## AsIn4PSb2 (space group Cm, #8), (001) biaxial strain ε_∥ = +3%, ordered-cell indexing
PBEsol results
near-Fermi-level density of states (DOS, window half-width ≈ 0.4 eV): 0.081 states/eV per atom

## GaSTeTl (space group R3m, #160), two-dimensional (2D) nanosheet, 4 monolayers
LDA results
remark: doubtful: it includes the strain energy of another functional's geometry
cleaving energy: 0.24 J/m²

## BaNb2O6 (space group P-31m, #162)
PBEsol results
electron band mass: 2.84 m_e

## Ni2PdPt2 (space group Cm, #8)
LDA results
remark: doubtful: it includes the strain energy of another functional's geometry
excess enthalpy over a mechanical mixture of C2/m Pt2Ni3 and C2/m Pt2Pd3: 26.69 meV per atom

## Bi2I2SSe (space group Pmc2_1, #26)
PBEsol results
formation energy from the elements: -0.53 eV atom⁻¹

## MnScSi (space group P-62m, #189)
PBEsol results
lattice parameter along the a axis: 6.460 Å
lattice constant c: 3.761 Å
lab value: a = 6.551, c = 3.861 Å (Fe2P type, X-ray diffraction)

## OSn (space group Pmn2_1, #31)
optB88-vdW results
cell volume per atom: 20.8 Å³/atom
lab value: OSn (P4/nmm): volume 17.46 Å³/atom (diffraction)

## Ge2W (space group I4/mmm, #139), (001) surface, film 8.3 angstroms in thickness
PBE results
average nearest-neighbor distance ⟨d_NN⟩: 2.692 Å
geometric slab thickness excluding atomic radii: 6.915 Å
closest atom–atom distance: 2.679 Å

## F4KLu (space group R-3m, #166), (11-20) surface, film 5.8 angstroms in thickness
HSE06@PBE results
calculated E_g: 8.81 eV

## Mo2NbO8V (space group Pmmm, #47)
PBEsol results
remark: doubtful
cell volume per atom: 10.8 Å³/atom

## Cu5Pt (space group P-3m1, #164)
PBEsol results
near-Fermi-level density of states (DOS, window half-width ≈ 0.4 eV): 0.328 states/eV per atom

## CsCl-type AlRu, neutral Al antisite on the Ru site, 32-atom supercell, Ru-rich conditions
PBE results
defect formation enthalpy ΔH_f: 1.47 eV